DFT results

MACE-MPA-0 (machine-learned potential) run on In2N6Sc3Y (Pmmm) finished: bulk modulus = 178 GPa
PET-OMAD-S (machine-learned potential) run on ScNbSi (Fmmm) finished: GH = 78.87 GPa, modulus of elasticity (Hill average) = 194.5 GPa, Hill-averaged Poisson ratio = 0.233
LDA run on Ir3Ni2 (C2/m), (100) facet, t_film = 11.3 Å finished: density of states within about 0.2 eV of the Fermi energy = 1.460 states/eV per atom
PBE+D3(BJ) run on S4TaW (Cm) finished: lattice parameter a = 11.98 angstrom, lattice parameter b = 3.233 angstrom, cell length c = 5.615 angstrom, ρ = 7.623 g/cc, average nearest-neighbor distance = 2.422 angstrom, lattice angle β of the conventional cell = 99.03 degrees
r2SCAN run on N2TaZr (C2/m), (010) facet, t_film = 6.1 Å finished: work function = 3.82 eV
SevenNet-0 (machine-learned potential) run on CoFe (Cmmm) (remark: doubtful: it relaxed to a cell whose proportions differ from the given one's by over 8%) finished: formation energy = -0.06 eV per atom
PBEsol run on osmium sesquisilicide (Os2Si3) (Pbcn) finished: lattice parameter a = 11.15 angstrom, lattice parameter b = 8.971 angstrom, cell length c = 5.582 angstrom; vs experiment: a = 11.094, b = 8.927, c = 5.551 Å (diffraction, on the paper's own axes)
r2SCAN run on C14 Os2Zr, W at the Zr position, on 1 of 12 sublattice sites finished: substitution energy E_sub = 2.44 eV
revPBE run on FeNbO4 (Cmmm) (remark: not the ground state; doubtful) finished: density of states within about 0.2 eV of the Fermi energy = 0.139 states/eV per atom, spin polarization near EF = -33.00 %
r²SCAN+rVV10 run on rutile titanium dioxide, (110) facet, t_film = 9.6 Å finished: conduction band minimum below the vacuum level = 5.96 eV; vs experiment: TiO2 (rutile, P42/mnm): electron affinity 3.9 eV (approximate)
PW91 run on Si4TaTi (Amm2), (010) facet, t_film = 3.5 Å (remark: doubtful: it includes the strain energy of another functional's geometry) finished: γ_surf = 1.91 J/m2
MACE-MPA-0+D3(BJ) (machine-learned potential) run on YAlO3 (R32) finished: formation energy = -3.33 eV per atom; vs experiment: YAlO3 (perovskite, Pnma): formation enthalpy -1813.4 kJ/mol, or -3.7589 eV/atom (298 K)
optB88-vdW run on ordered Hf0.5Zr0.5Si (P2_1/m), (100) facet, t_film = 15.9 Å finished: density of states within about 0.2 eV of the Fermi energy = 0.471 states/eV per atom
HSE06@PBE run on Rb2O6IBr (R3m) finished: calculated energy band gap = 4.63 eV
LDA run on SeTe5 (C2), (100) facet, t_film = 5.8 Å finished: conduction band minimum below the vacuum level = 5.47 eV
MACE-MPA-0 (machine-learned potential) run on ordered HgS0.5Se0.5 (P3m1), neutral antisite Hg on the Se sublattice, referenced to the elemental phases, 36 atoms per supercell, biaxial ε∥ = -3% in (0001) finished: ΔEf = 1.40 eV
PBEsol run on ordered Mg0.75Zn0.125Cd0.125O (Cm) finished: ρ = 3.788 g/cc, average nearest-neighbor distance = 1.982 angstrom, lattice parameter a = 10.39 angstrom, lattice parameter b = 6.634 angstrom, cell length c = 7.735 angstrom, lattice angle β of the conventional cell = 132.0 degrees
r2SCAN run on PtSeTe (P3m1), (11-20) facet, t_film = 5.9 Å finished: work function = 5.32 eV
PBE run on Ni2AuAg (C2/m), (010) surface, 4.2 Å film finished: average nearest-neighbor distance = 2.527 angstrom, extent of the slab's atomic coordinates along the surface normal = 2.912 angstrom, minimum distance between any two atoms = 2.279 angstrom
r2SCAN run on Li2O3V (Cc), (010) facet, t_film = 8.5 Å finished: largest on-site spin moment = 1.407 μB
HSE06 run on hexagonal cadmium selenide finished: calculated widest band gap in the vicinity of the Fermi level = 1.489 eV, calculated energy gap between occupied and unoccupied states = 1.489 eV; vs experiment: band gap 1.74 eV (hexagonal)
vdW-DF-C09 run on ordered W0.5Mo0.5Se2 (C2/m), two-dimensional (2D) nanosheet, 1 monolayer finished: electron effective mass = 0.46 m0
PBE+D3(BJ) run on GaAl4P5 (Imm2), (100) surface, 7.8 Å film finished: conduction band minimum below the vacuum level = 4.22 eV
PBEsol run on FeNi2Pt (Imma), (110) facet, t_film = 6.3 Å finished: work function = 5.28 eV
SCAN run on zinc-blende boron phosphide (F-43m), (110) facet, t_film = 7.9 Å finished: conduction band minimum below the vacuum level = 5.14 eV
WC run on ordered Hf0.5Zr0.5Se2 (I-4m2), neutral Hf-site vacancy, 30-atom simulation cell finished: calculated energy gap between occupied and unoccupied states = 0.000 eV
PBE run on TiAl3-type InPd3 (I4/mmm), (100) facet, t_film = 6.1 Å finished: density of states within about 0.2 eV of the Fermi energy = 0.737 states/eV per atom
PBE run on CoNiCuPd (Pmm2) finished: density of states within about 0.4 eV of the Fermi energy = 1.086 states/eV per atom, spin polarization near EF = -58.73 %, largest on-site spin moment = 1.841 μB, energy of mixing ΔE_mix (reference states: CoNiCu2 and CoNiPd2, both in space group Pmm2) = -22.97 meV atom⁻¹
PW91 run on ordered MnGa0.5Al0.5 (Pmmm), (110) facet, t_film = 6.5 Å (remark: doubtful: it includes the strain energy of another functional's geometry) finished: γ_surf = 1.52 J/m2
LDA run on S4SnTi (Imma) (remark: doubtful: it includes the strain energy of another functional's geometry) finished: formation energy = -0.91 eV per atom
r2SCAN run on MoN4Nb2Ti (P-6m2), Bi at the Mo position, on 1 of 4 sublattice sites finished: substitution energy E_sub = 6.62 eV
r²SCAN+rVV10 run on ordered InSe0.25S0.75 (R3m) finished: electron effective mass = 0.16 m0